Calculated properties

monoclinic lanthanum orthotantalate, potassium-for-lanthanum substitution (KLa), sublattice concentration 1/4 by r²SCAN => net spin magnetization integrated over the cell 2 Bohr magnetons, maximum spin magnetic moment on a single atom 0.628 Bohr magnetons
Ba3Ti2SnO9 (P-3m1, trigonal), neutral barium monovacancy (VBa) (site 2 of 2), 30-atom supercell by r²SCAN => net spin magnetization integrated over the cell 1.999 Bohr magnetons, maximum spin magnetic moment on a single atom 0.486 Bohr magnetons
α-nickel(II) molybdate (C2/m, monoclinic), cadmium-for-nickel substitution (CdNi) (site 1 of 2), sublattice concentration 1/4 by HLE17 => net spin magnetization integrated over the cell 5.992 Bohr magnetons, maximum spin magnetic moment on a single atom 1.617 Bohr magnetons
BaSrBiSbO6 (R3), Ge substituting for Bi, 1 in 4 by r2SCAN+rVV10 => net spin magnetization integrated over the cell 1 Bohr magnetons, maximum spin magnetic moment on a single atom 0.209 Bohr magnetons
HgZn3Se4 (P3m1, trigonal), silver-for-mercury substitution (AgHg), sublattice concentration 1/4 by optPBE-vdW (remark: doubtful: the moment doesn't fit the electron count, so bands are partly filled on this k-mesh) => net spin magnetization integrated over the cell 0.557 Bohr magnetons, maximum spin magnetic moment on a single atom 0.083 Bohr magnetons
LiHFeAsO5 (P-1, triclinic), nitrogen-for-oxygen substitution (NO) (site 4 of 5), sublattice concentration 1/20 by r2SCAN+rVV10 (remark: not the ground state) => net spin magnetization integrated over the cell 19 Bohr magnetons, maximum spin magnetic moment on a single atom 4.129 Bohr magnetons
KB2TaO6 (Pmn2_1, orthorhombic), neutral boron monovacancy (VB), 40-atom supercell by r²SCAN => net spin magnetization integrated over the cell 1 Bohr magnetons, maximum spin magnetic moment on a single atom 0.420 Bohr magnetons
rocksalt lead monotelluride (Fm-3m, cubic), molybdenum-for-lead substitution (MoPb), sublattice concentration 1/16 by PBEsol+SOC (remark: doubtful: the moment doesn't fit the electron count, so bands are partly filled on this k-mesh) => net spin magnetization integrated over the cell 2.988 Bohr magnetons, maximum spin magnetic moment on a single atom 2.424 Bohr magnetons, max. abs. orbital moment on a single atom 0.017 Bohr magnetons
SnBi4S7 (P-3m1, trigonal), phosphorus-for-sulfur substitution (PS) (site 2 of 4), sublattice concentration 1/21 by r²SCAN => net spin magnetization integrated over the cell 1 Bohr magnetons, maximum spin magnetic moment on a single atom 0.205 Bohr magnetons
Rb2PoBr6 (Fm-3m, cubic), indium-for-polonium substitution (InPo), sublattice concentration 1/4 by GGA-PBEsol (remark: doubtful: the cell isn't fully relaxed) => net spin magnetization integrated over the cell 0.579 Bohr magnetons, maximum spin magnetic moment on a single atom 0.046 Bohr magnetons
chalcopyrite ZnSnP2 (I-42d), Hf substituting for Zn, 1 in 8 by HSE (remark: doubtful) => net spin magnetization integrated over the cell 0.000 Bohr magnetons
Ca4TiN4 (P-1, triclinic), scandium-for-titanium substitution (ScTi), sublattice concentration 1/4 by r2SCAN+rVV10 => net spin magnetization integrated over the cell 0.978 Bohr magnetons, maximum spin magnetic moment on a single atom 0.160 Bohr magnetons
Mg3CdZn2Se6 (Cm, monoclinic), neutral magnesium monovacancy (VMg) (site 3 of 3), 36-atom supercell by GGA-PBEsol (remark: doubtful: the moment doesn't fit the electron count, so bands are partly filled on this k-mesh) => net spin magnetization integrated over the cell 1.254 Bohr magnetons, maximum spin magnetic moment on a single atom 0.161 Bohr magnetons
MgCd4ZnTe6 (P3m1), Sb substituting for Te (site 5 of 6), 16.7% Sb by r²SCAN (remark: doubtful) => net spin magnetization integrated over the cell 0.306 Bohr magnetons, maximum spin magnetic moment on a single atom 0.148 Bohr magnetons
MnFe3PdNi (Pm, monoclinic), cobalt-for-palladium substitution (CoPd), sublattice concentration 1/6 by HSE12s (remark: doubtful: a reported test of magnetic order or of stability may not show what is said of it) => net spin magnetization integrated over the cell 91.57 Bohr magnetons, maximum spin magnetic moment on a single atom 4.141 Bohr magnetons
chalcopyrite zinc germanium diphosphide (I-42d, tetragonal), rhodium-for-germanium substitution (RhGe), sublattice concentration 1/10 by r²SCAN => net spin magnetization integrated over the cell 0.996 Bohr magnetons, maximum spin magnetic moment on a single atom 0.339 Bohr magnetons
TaCo2 (Fd-3m, cubic) by GGA-PBEsol (remark: doubtful) => net spin magnetization integrated over the cell 4.791 Bohr magnetons
trigermanium tetranitride (P31c, trigonal), boron-for-germanium substitution (BGe) (site 2 of 2), sublattice concentration 1/12 by GGA-PBEsol (remark: doubtful) => net spin magnetization integrated over the cell 0.500 Bohr magnetons, maximum spin magnetic moment on a single atom 0.110 Bohr magnetons
Co (Fm-3m) by r²SCAN => net spin magnetization integrated over the cell 50.1 Bohr magnetons, maximum spin magnetic moment on a single atom 1.932 Bohr magnetons [observed: Co (cubic close-packed (fcc), nanocrystalline, Fm-3m): ordered moment = 1.8 μB (film, 21.6 nm, for Co, 300 K, SQUID magnetometry)]
H6AlO4I (C2/c, monoclinic), germanium-for-aluminum substitution (GeAl), sublattice concentration 1/4 by PBEsol+D3(BJ) => net spin magnetization integrated over the cell 1 Bohr magnetons, maximum spin magnetic moment on a single atom 0.377 Bohr magnetons
Nb2Co2GaBi (I-42d, tetragonal), neutral niobium monovacancy (VNb), 24-atom supercell by optB88-vdW (remark: doubtful) => net spin magnetization integrated over the cell 0.923 Bohr magnetons
WAlO4 (C2/m, monoclinic), zinc-for-aluminum substitution (ZnAl), 16.7% Zn-doped by OFR2 => net spin magnetization integrated over the cell 1 Bohr magnetons, maximum spin magnetic moment on a single atom 0.370 Bohr magnetons
copper(II) metasilicate (Pmma, orthorhombic), antimony-for-copper substitution (SbCu), sublattice concentration 1/8 by optB86b-vdW+U (remark: not the ground state) => net spin magnetization integrated over the cell 6 Bohr magnetons, maximum spin magnetic moment on a single atom 0.775 Bohr magnetons
chalcopyrite CuInSe2 (I-42d), Gd substituting for In, 1 in 8 by PBEsol+SOC => net spin magnetization integrated over the cell 6.959 Bohr magnetons, maximum spin magnetic moment on a single atom 6.735 Bohr magnetons, max. abs. orbital moment on a single atom 0.060 Bohr magnetons
wurtz-kesterite Li2ZnGeSe4, nickel-for-lithium substitution (NiLi) (site 1 of 2), sublattice concentration 1/8 by GGA-PBEsol => net spin magnetization integrated over the cell 1 Bohr magnetons, maximum spin magnetic moment on a single atom 0.744 Bohr magnetons
MgAgCl3 (P-31m, trigonal), copper-for-magnesium substitution (CuMg), sublattice concentration 1/6 by OFR2 => net spin magnetization integrated over the cell 1 Bohr magnetons, maximum spin magnetic moment on a single atom 0.521 Bohr magnetons
LiBa2CuP2 (P-6m2), Cd substituting for Li, 1 in 4 by TASK (remark: doubtful) => net spin magnetization integrated over the cell 0.938 Bohr magnetons
MgMn5O8 (I-4m2, tetragonal), iron-for-manganese substitution (FeMn) (site 1 of 2), sublattice concentration 1/10 by SCAN+rVV10 (remark: not the ground state) => net spin magnetization integrated over the cell 41 Bohr magnetons, maximum spin magnetic moment on a single atom 4.431 Bohr magnetons
alpha-SrSiO3 (C2/c), B substituting for Si (site 1 of 2), 1 in 6 by r²SCAN => net spin magnetization integrated over the cell 1 Bohr magnetons, maximum spin magnetic moment on a single atom 0.367 Bohr magnetons
Ni2SiO4 (Fd-3m), Rh substituting for Ni, 1 in 16 by r²SCAN (remark: doubtful) => net spin magnetization integrated over the cell 29 Bohr magnetons, maximum spin magnetic moment on a single atom 1.684 Bohr magnetons
Cs2PdSeTe (Cm, monoclinic), bismuth-for-tellurium substitution (BiTe), sublattice concentration 1/7 by r2SCAN+D3(BJ) => net spin magnetization integrated over the cell 1 Bohr magnetons, maximum spin magnetic moment on a single atom 0.250 Bohr magnetons
MnGa2S2Se2 (P1, triclinic), indium-for-gallium substitution (InGa) (site 2 of 2), sublattice concentration 1/10 by r²SCAN => net spin magnetization integrated over the cell 25 Bohr magnetons, maximum spin magnetic moment on a single atom 4.376 Bohr magnetons